Computed values

According to r2SCAN+U, Cu3WO6 (space group R-3) has a net magnetic moment μ of 0.00 μ_B/atom.
According to HSE06, TlAgF4 (space group R-3m) has a computed E_gap of 1.49 eV.
According to r2SCAN, CaCdVO3Te (space group P2_1) has a mean atomic volume of 20.2 Å³/atom.
At the r2SCAN level, Zr3Cd2B4 (space group R3m) shows a net magnetic moment μ of 0.00 μ_B/atom.
At the HSE06 level, MgPo (space group F-43m) shows a computed E_gap of 1.83 eV.
According to G0W0@HSE06 with spin-orbit coupling, rhombohedral Bi (space group R-3m) has a signed inversion gap at the G0W0 level (negative when bands are inverted) of -2.54 eV, an energy margin of the topological classification (G0W0) of 0.06 eV and a lasting inversion energy E_inv at the G_0W_0 level of -0.06 eV.
At the r2SCAN level, ScGeO2(BO3) (space group P2_1/c) shows a mean atomic volume of 9.7 Å³/atom.
According to r2SCAN, YV5Co3 (space group Pmm2) has a signed distance to the hull of all other phases (positive above) of 39 meV/atom and a N(E_F) of 0.66 per eV per atom.
At the r2SCAN level, Re5Os4B (space group P-6m2) (NSP calculation) shows a D_calc of 20.81 g/cc, a cohesive energy per atom of 7.61 eV per atom and a N(E_F) of 0.489 per eV per atom.
At the r2SCAN level, Nb2MoO6 (space group P2_1/c) shows a maximum local magnetic moment of 1.03 Bohr magnetons, a magnetisation μ_0M of 0.00 T and a lowest energy among non-FM spin configurations, referenced to FM of -53.7 meV per magnetic atom.
At the HSE06 level, Mg6SiO8 (space group Fm-3m) shows a computed smallest direct gap of 6.86 eV.
According to r2SCAN, a Zr2Ta2CuC3(10-11) slab (space group P6_3/mmc) has an E_surf of 2.20 J/m^2.
According to r2SCAN, SrTiCu (space group P4/nmm) has a D_calc of 3.92 g/cc, a signed distance to the hull of all other phases (positive above) of 27 meV/atom, a cohesive energy per atom of 3.53 eV per atom and a N(E_F) of 0.64 per eV per atom.
According to r2SCAN+U, BeMnO2 (space group I-42d) has a maximum local magnetic moment of 3.98 Bohr magnetons, a magnetisation μ_0M of 0.00 T and a lowest energy among non-FM spin configurations, referenced to FM of -203 meV per magnetic atom.
At the r2SCAN level, Fe2Pd4SeS3 (space group Cm) shows a maximum local magnetic moment of 2.49 Bohr magnetons, a magnetisation μ_0M of 0.00 T, an unsigned degree of spin polarisation at E_F of 0.00 % and a lowest energy among non-FM spin configurations, referenced to FM of -148.5 meV per magnetic atom.
At the r2SCAN+U level, CrOF (space group Pmn2_1) shows a computed E_gap of 2.38 eV.
At the HSE06 level, Fr2Te (space group P6_3/mmc) shows a computed smallest direct gap of 2.01 eV.
At the r2SCAN+U level, Fe2O(AsO4) (space group C2/c) shows a maximum altermagnetic splitting ΔE_max of 0.41 eV and a mean altermagnetic spin-splitting energy ⟨ΔE⟩ of 0.089 eV.
According to r2SCAN+rVV10, MgNi2Bi (space group Cmcm) has a D_calc of 8.22 g/cc, a signed distance to the hull of all other phases (positive above) of 71 meV/atom, a cohesive energy per atom of 3.63 eV per atom and a N(E_F) of 0.66 per eV per atom.
At the r2SCAN level, Ni9Te2S4 (space group P321) shows a bulk elastic modulus of 119 GPa.
According to r2SCAN, Ti2Nb3C (space group P-1) has an E_f of -0.35 eV per atom.
At the rev-vdW-DF2 level, 1T-TiTe2 (space group P-3m1) shows a mean atomic volume of 26.5 Å³/atom. In experiments on it, the volume is 26.76 Å³/atom (diffraction).
According to r2SCAN, SrTeF6 (space group I-4) has a net magnetic moment μ of 0.00 μ_B/atom.
At the r2SCAN level, MnCoAl (space group P4_2/mnm) shows a net magnetic moment μ of 0.00 μ_B/atom.